First-principles data

trigonal Cd2Hg4STe5 in #156, +0.5% uniaxial strain along [1-100] | r²SCAN+SOC | atomic volume: 33.6 Å^3/atom
SrCa2SiCl2 in Immm | rVV10 | lowest Γ-point phonon frequency excluding acoustic modes (imaginary reported as negative): 57.83 cm⁻¹
Mg2Hg2S2SeTe in Cm | LDA (remark: doubtful: it includes the strain energy of another functional's geometry) | E_mix (ref. Hg4S2SeTe and Mg4S2SeTe, both Cm): 15.07 meV atom⁻¹
cubic cesium iodide in #225 | LDA (remark: without LO-TO splitting) | top zone-centre optical mode: 72 cm⁻¹; vs measured: CsI (Pm-3m): highest zone-centre phonon 63.7 cm⁻¹ (give or take 1.7)
K4Na2Li2TeSe3 in Fmm2 | r²SCAN+D4 | average electronic part of the relative permittivity: 3.702 | directionally averaged long-wavelength refractive index: 1.924
monoclinic Mg2Nb2S7 in #12 | HSE | length of lattice vector a: 7.686 Å | unit-cell edge length b: 11.22 Å | c lattice constant: 6.381 Å | ρ: 2.790 g/cm^3 | average nearest-neighbor distance: 2.354 Å | conventional-cell β: 97.22 deg
orthorhombic ZrPbS3Se in #36 | PET-OMat-S+D3(BJ) (machine-learned potential) | formation energy per atom: -0.93 eV/atom
beta-SrGeP2O8, -1% uniaxial strain along [010] | r²SCAN | ε_s: 10.4
monoclinic AlBiSe in #11, -1.2% uniaxial strain along [010] | r²SCAN+D3(BJ) (remark: without LO-TO splitting) | top zone-centre optical mode: 396 cm⁻¹
tetragonal NbRh2Al3 in #123 | LDA | formation energy per atom: -0.83 eV/atom
CuSnAsTe in R3m | LDA (remark: without LO-TO splitting) | top zone-centre optical mode: 232 cm⁻¹
Co6SiGe2 in P-62m | OFR2 (remark: doubtful: it includes the strain energy of another functional's geometry) | formation energy per atom: -0.15 eV/atom